C16H22Br2N2 (P-1): theory against experiment

### Volume
| source | value | notes |
|---|---|---|
| expt. | 9.96 Å³/atom | 298 K, diffraction |
| r2SCAN+rVV10 | 9.34 Å³/atom | calculated |